First-principles data

SnGeSi2O8 (No. 71), with the lattice vectors of TiGeSi2O8 by HSE06 -> calculated band gap 5.15 eV
Zr2PbSiO8 (No. 119), +2.4% strain along [001], no Poisson relaxation by PBE0@PBE -> calculated band gap 4.32 eV
GeSiO4 (No. 65), +2% axial strain in the [010] direction by r2SCAN -> calculated band gap 3.25 eV
Zn4S3O (No. 156) by HSE06 -> calculated band gap 2.03 eV
CoPd3Cu2Sn6 (No. 164) by LDA -> calculated band gap 0.00 eV
HfTi2NbSi8 (No. 38), (001) biaxial strain, ε = +3% by PBEsol -> calculated band gap 0.00 eV
WMoS3Se (No. 8), (100) plane strained biaxially by +1.5%, remaining dimensions unchanged by HSE06@PBE -> calculated band gap 1.18 eV
Mg3Sn2O5 (I4/mmm) by PBE -> calculated band gap 1.00 eV
MgSeO4 (No. 63) by LDA -> calculated band gap 2.92 eV
AgAlTe2 (No. 6), +3% axial strain in the [100] direction by PBEsol -> calculated band gap 0.00 eV; vs observed: unstrained AgAlTe2 (chalcopyrite, I-42d): band gap = 2.27 eV (direct)
CdZn3S2Te2 (P-4m2), +1.6% biaxial strain in the (001) plane by LDA -> calculated band gap 0.58 eV
AlNbO4 (P21/c) by HSE06@PBE -> calculated band gap 3.55 eV
MgSnO2 (No. 129) by LDA -> calculated band gap 1.75 eV
W2SSe3 (No. 164) by HSE06@PBE -> calculated band gap 1.02 eV
Sc2GaAlO6 (No. 146) by PBE -> calculated band gap 4.84 eV
h-BN, (0001) biaxial strain, ε = +1.5% by HSE06@PBE -> calculated band gap 4.69 eV; vs observed: unstrained BN (hexagonal, P63/mmc): band gap = 6.4 eV (approximate)
WS2 (No. 194), +3% strain along [11-20], no Poisson relaxation by PBE0 -> calculated band gap 2.15 eV; vs observed: unstrained WS2 (2H, P63/mmc): band gap = 1.35 eV (single crystal, 300 K, indirect, optical absorption)
LaNiBN (P4/nmm), +3% biaxial strain in the (100) plane, other dimensions held by PBE -> calculated band gap 0.00 eV; vs observed: unstrained LaNiBN (P4/nmm): band gap = 0 eV (a metal, no gap)
LiNbS3 (R3c), -4.5% biaxial strain in the (0001) plane by r2SCAN+D3(BJ)-ATM -> calculated band gap 0.87 eV
Mn2SSe (P-6m2), at 10 GPa by PBE -> calculated band gap 0.00 eV
Na2AlBC2 (No. 187) by LDA -> calculated band gap 0.00 eV
cubic perovskite LaAlO3, +3% strain along [110], no Poisson relaxation by GW (G0W0 from PBE) -> calculated band gap 4.45 eV; vs observed: unstrained LaAlO3 (R-3c): band gap = 5.6 eV (single crystal, optical measurement)
PtSn3P2 (No. 1) by BLYP -> calculated band gap 0.00 eV
PtNiSi (No. 156) by TPSS -> calculated band gap 0.00 eV; vs observed: PtNiSi (P-62m): band gap = 0 eV (metallic, no gap)
HgBr (No. 139) by r2SCAN+D3(BJ) -> calculated band gap 2.19 eV
Ga4Te2SeS, ultrathin sheet by HSE06 (remark: doubtful: differences from other cells or methods may come from unequal k-meshes, smearings or other settings) -> calculated band gap 2.40 eV
Al4P2AsSb (No. 25), pressure: 6 GPa by HSE06@PBE -> calculated band gap 0.95 eV
LaCd4 (No. 139), +1.8% shear deformation between [100] and [001] by LDA -> calculated band gap 0.00 eV
TaNb3P4 (No. 5), -1.5% strain along [100], no Poisson relaxation by rev-vdW-DF2 (remark: doubtful: so small a gap may close between the k-points) -> calculated band gap 0.02 eV
L12 MnNi3 (Pm-3m) by PBEsol -> calculated band gap 0.00 eV; vs observed: band gap = 0 eV (ordered fcc, metallic, no gap)
Ni3PtSi4 (No. 6), +2.25% shear deformation between [100] and [010] by r2SCAN+rVV10 -> calculated band gap 0.00 eV
Sc2Ge2Te5 (No. 164), (0001) biaxial strain, ε = +3% by rev-vdW-DF2 -> calculated band gap 0.70 eV